compound & space group & case & theory & remark & result & experiment \\
\hline
PbZnSSe & P63mc, #186 & at 3 GPa & LDA & without LO-TO splitting & top zone-centre optical mode 302 1/cm & - \\
Cu2InGaS4 & I-4, #82 & lattice fixed to that of Cu2InGaSe4 & HSE06 & - & computed direct band gap 2.692 eV & - \\
BaCu2O2 & I41/amd & - & HSE06 & - & computed direct band gap 2.610 eV & - \\
orthorhombic Cu2GeSe3 & Imm2 & +0.5% biaxial strain in the (001) plane & r2SCAN+D3(BJ) & - & near-Fermi-level density of states (DOS, window half-width ≈ 0.2 eV) 0.131 states/eV per atom & - \\
InAl2BAs4 & R3m, #160 & - & PBEsol & - & C44 33.52 GPa; VRH Poisson's ratio 0.290; estimated Vickers hardness (empirical correlation) 5.365 GPa; vL (polycrystal) 5.134 km/s; transverse sound velocity vt of the polycrystalline aggregate 2.790 km/s; Debye temperature from elastic constants 331.8 K & - \\
AgHS & Aem2, #39 & +0.75% isotropic strain within the (100) plane & PET-OMat-S+D3(BJ) (machine-learned potential) & - & atomic volume 17.9 Å3/atom & - \\
lithium azide & I4/mcm, #140 & - & LDA & - & hole effective mass (harmonic mean over directions) 1.326 m_0 & - \\
Sr5Se4Te & Immm & +1.2% uniaxial strain along [001] & PBEsol & - & atomic volume 31.2 Å3/atom & - \\
Mg4RhPd2Au & R-3m, #166 & uniaxially strained by +1% along [0001] & HSE06 & - & computed band gap 0.00 eV & - \\
CoWF6 & R-3, #148 & - & PET-OMat-S (machine-learned potential) & - & G_Hill 18.72 GPa; E_Hill 45.70 GPa; C11 47.34 GPa; C12 3.64 GPa; C13 24.63 GPa; C33 60.39 GPa & - \\
Al4NP2As & Pmm2 & - & PET-OMAD-S (machine-learned potential) & - & ΔEf -0.56 eV per atom & - \\
half-Heusler lithium zinc arsenide & F-43m, #216 & at 1.5 GPa & r2SCAN & - & lattice constant a 5.859 angstrom; calculated density 4.862 g/cc; mean distance to the closest neighbouring atom 2.537 angstrom; minimum distance from Li to its nearest neighbors 2.537 angstrom; maximum distance from Li to its first-shell neighbors 2.537 angstrom; relative volume variation -2.344 % & LiZnAs (zincblende, F-43m) at ambient pressure: density 4.58 g/cm³; LiZnAs (C1, F-43m) at ambient pressure: a = 5.91 Å \\
Hf2Ru & P-3m1, #164 & - & r2SCAN-L & - & ΔEf -0.32 eV per atom & - \\
Cu2CaSiSe4 & I-42m & - & HSE06 & - & computed band gap 2.30 eV & - \\
β-indium monoselenide & - & uniaxially strained by +0.5% along [11-20] & r2SCAN+D3(BJ) & without LO-TO splitting & top zone-centre optical mode 228 1/cm & unstrained InSe (P63/mmc): highest zone-centre phonon 227 cm⁻¹ (micro-Raman at room temperature) \\
fluorite-type LuH2 & Fm-3m & - & r2SCAN+D3(BJ)-ATM & - & atomic volume 10.3 Å3/atom & volume 10.62 Å³/atom (diffraction) \\
Zn2Cd3SSe4 & Imm2, #44 & +0.75% isotropic strain within the (001) plane & AK13 & - & computed direct band gap 2.290 eV & - \\
Sn2GeSiO8 & C2/m, #12 & - & PBEsol & - & hole effective mass (harmonic mean over directions) 1.360 m_0; G_Hill 116.3 GPa; E_Hill 297.6 GPa; VRH Poisson's ratio 0.279; vL (polycrystal) 7.811 km/s & - \\
La4NiPt3Si4 & C2, #5 & at 1.5 GPa & PBEsol & - & near-Fermi-level density of states (DOS, window half-width ≈ 0.4 eV) 0.701 states/eV per atom & - \\
MnZn3O4 & P-43m, #215 & - & HISS & - & atomic volume 12.1 Å3/atom & - \\
tantalum(V) oxide & Cmmm, #65 & at 6 GPa & PBEsol & - & incompressibility 256 GPa & - \\
ZrPdAgSn & F-43m, #216 & - & HSE06 & - & C44 65.67 GPa; VRH Poisson's ratio 0.415 & - \\
IrRh7 & Fm-3m, #225 & - & PET-OMat-S (machine-learned potential) & without LO-TO splitting & top zone-centre optical mode 233 1/cm & - \\
Ca3InO & Pm-3m, #221 & - & HSE06 & doubtful: it includes the strain energy of another functional's geometry & ΔEf -1.44 eV per atom & - \\